Simulation summary

Task: estimate the revPBE+D3 result for YAB (YAl3B4O12) [R32].
Answer: isotropic shear modulus 86.2 GPa, isotropic Young's modulus 225 GPa, isotropic Poisson's ratio 0.306, elastic constant C11 396 GPa, elastic constant C12 198 GPa and elastic constant C13 93.5 GPa
In experiments on it, the C11 is 404.7 GPa (295 K, ultrasonic pulse-echo), the C12 is 211.4 GPa (295 K, ultrasonic pulse-echo) and the C13 is 97.5 GPa (295 K, ultrasonic pulse-echo).

Task: estimate the RPBE result for rock-salt SmTe [Fm-3m] (4f electrons in the valence).
Answer: isotropic shear modulus 21.7 GPa, isotropic Young's modulus 52.4 GPa, isotropic Poisson's ratio 0.208, elastic constant C11 80.0 GPa, elastic constant C12 4.9 GPa and elastic constant C13 4.9 GPa

Q: What does r²SCAN+U give for CrPdO2 [R-3m]?
A: The isotropic shear modulus is 73.0 GPa, the isotropic Young's modulus is 194 GPa, the isotropic Poisson's ratio is 0.329, the elastic constant C11 is 259 GPa, the elastic constant C12 is 106 GPa and the elastic constant C13 is 134 GPa.

Task: estimate the revPBE result for zircon VTbO4.
Answer: isotropic shear modulus 46.6 GPa, isotropic Young's modulus 123 GPa, isotropic Poisson's ratio 0.323, elastic constant C11 205 GPa, elastic constant C12 38.1 GPa and elastic constant C13 77.0 GPa
In the lab, it shows a C11 of 240 GPa and a C12 of 55 GPa.

Q: What does PBE give for Ti4AlN3 MAX phase?
A: The isotropic shear modulus is 151 GPa, the isotropic Young's modulus is 361 GPa, the isotropic Poisson's ratio is 0.197, the elastic constant C11 is 405 GPa, the elastic constant C12 is 101 GPa and the elastic constant C13 is 102 GPa.
When Ti4AlN3 (P63/mmc) is measured, the shear modulus is 127 GPa (polycrystal, under 1 vol% TiN), the Young's modulus is 310 GPa (polycrystal, under 1 vol% TiN) and the Poisson's ratio is 0.22 (polycrystal, 295 K, ultrasonic pulse-echo).

Task: estimate the PBE result for FeCr2O4 [Fd-3m].
Answer: isotropic shear modulus 60.1 GPa, isotropic Young's modulus 162 GPa, isotropic Poisson's ratio 0.348, elastic constant C11 238 GPa, elastic constant C12 148 GPa and elastic constant C13 148 GPa
In the lab, FeCr2O4 (Fd-3m) shows a shear modulus of 104.9 GPa (chromite, spinel, single crystal, 298 K), a C11 of 322.5 GPa (chromite, single crystal, 298 K) and a C12 of 143.7 GPa (chromite, single crystal, 298 K).

Q: What does LAK give for monoclinic Cu2GeS3 [Cc]?
A: The isotropic shear modulus is 37.9 GPa, the isotropic Young's modulus is 97.1 GPa, the isotropic Poisson's ratio is 0.282, the elastic constant C11 is 141 GPa, the elastic constant C12 is 46.0 GPa and the elastic constant C13 is 39.5 GPa.

Q: What does r²SCAN+D4 give for VHoO4 [I41/amd]?
A: The isotropic shear modulus is 56.6 GPa, the isotropic Young's modulus is 151 GPa, the isotropic Poisson's ratio is 0.333, the elastic constant C11 is 276 GPa, the elastic constant C12 is 54.1 GPa and the elastic constant C13 is 93.0 GPa.
When it is measured, the C11 is 246.4 GPa.

Task: estimate the PBEsol result for zircon-type HoPO4.
Answer: isotropic shear modulus 67.7 GPa, isotropic Young's modulus 177 GPa, isotropic Poisson's ratio 0.309, elastic constant C11 288 GPa, elastic constant C12 33.2 GPa and elastic constant C13 102 GPa
In experiments on it, the Young's modulus is 170 GPa (polycrystal, 98% dense) and the Poisson's ratio is 0.299 (polycrystal, 98% dense).

Task: estimate the revTPSS result for chalcopyrite AlCuS2 [I-42d].
Answer: isotropic shear modulus 32.7 GPa, isotropic Young's modulus 86.9 GPa, isotropic Poisson's ratio 0.330, elastic constant C11 111 GPa, elastic constant C12 69.4 GPa and elastic constant C13 72.9 GPa

Q: What does PBE0 give for α-Mg2SiO4?
A: The isotropic shear modulus is 81.4 GPa, the isotropic Young's modulus is 202 GPa, the isotropic Poisson's ratio is 0.241, the elastic constant C11 is 202 GPa, the elastic constant C12 is 73.0 GPa and the elastic constant C13 is 67.9 GPa.
When it is measured, the shear modulus is 81.1 GPa (forsterite (olivine), single crystal, 298 K, isotropic average), the Young's modulus is 201.39 GPa (forsterite) and the Poisson's ratio is 0.24 (olivine, single crystal, 298 K, Hill average of single-crystal constants, resonance).

Task: estimate the vdW-DF2 result for chalcopyrite SnZnP2.
Answer: isotropic shear modulus 34.1 GPa, isotropic Young's modulus 84.0 GPa, isotropic Poisson's ratio 0.230, elastic constant C11 82.8 GPa, elastic constant C12 36.3 GPa and elastic constant C13 36.0 GPa

Q: What does optB86b-vdW give for Er [P63/mmc]?
A: The isotropic shear modulus is 30.3 GPa, the isotropic Young's modulus is 74.7 GPa, the isotropic Poisson's ratio is 0.233, the elastic constant C11 is 85.4 GPa, the elastic constant C12 is 25.5 GPa and the elastic constant C13 is 26.0 GPa.
As measured, Er (P63/mmc) has a shear modulus of 29.6 GPa (hcp), a Young's modulus of 73.1 GPa (polycrystal, 298 K), a Poisson's ratio of 0.237 (hcp), a C11 of 84.1 GPa (hexagonal, single crystal, 298 K), a C12 of 29.4 GPa (single crystal) and a C13 of 22.7 GPa (hcp, single crystal, 298 K).

Q: What does rVV10 give for Sr [Fm-3m]?
A: The isotropic shear modulus is 7.20 GPa, the isotropic Young's modulus is 18.3 GPa, the isotropic Poisson's ratio is 0.267, the elastic constant C11 is 15.9 GPa, the elastic constant C12 is 11.6 GPa and the elastic constant C13 is 11.6 GPa.
In experiments on Sr (Fm-3m), the shear modulus is 6.03 GPa (α (A1), 298 K), the Young's modulus is 16 GPa (fcc), the Poisson's ratio is 0.28 (fcc, polycrystal, derived from measured elastic moduli), the C11 is 17 GPa (from measured phonon spectra) and the C12 is 9.9 GPa (single crystal, 298 K).

Q: What does LDA give for NaCl-type CsF?
A: The isotropic shear modulus is 12.0 GPa, the isotropic Young's modulus is 32.2 GPa, the isotropic Poisson's ratio is 0.341, the elastic constant C11 is 66.9 GPa, the elastic constant C12 is 17.3 GPa and the elastic constant C13 is 17.3 GPa.
Experiment gives it a shear modulus of 9.61 GPa (NaCl structure, polycrystal, 298 K, Voigt-Reuss-Hill average of single-crystal constants, from single-crystal elastic constants), a Young's modulus of 25.41 GPa (NaCl structure, polycrystal, 298 K, Voigt-Reuss-Hill average of single-crystal constants, from single-crystal elastic constants), a Poisson's ratio of 0.323 (NaCl structure, polycrystal, 298 K, Voigt-Reuss-Hill average of single-crystal constants, from single-crystal elastic constants), a C11 of 44.06 GPa (NaCl structure, single crystal, 298 K, adiabatic, ultrasonic) and a C12 of 13.8 GPa (NaCl structure).

Q: What does rev-vdW-DF2 give for sinoite (Si2ON2)?
A: The isotropic shear modulus is 92.5 GPa, the isotropic Young's modulus is 219 GPa, the isotropic Poisson's ratio is 0.183, the elastic constant C11 is 279 GPa, the elastic constant C12 is 59.7 GPa and the elastic constant C13 is 40.4 GPa.
As measured, Si2ON2 (Cmc21) has a shear modulus of 92 GPa (ceramic, hot-pressed), a Young's modulus of 220 GPa (ceramic, hot-pressed) and a Poisson's ratio of 0.2 (ceramic, hot pressed with 5 wt% MgO, 99% dense).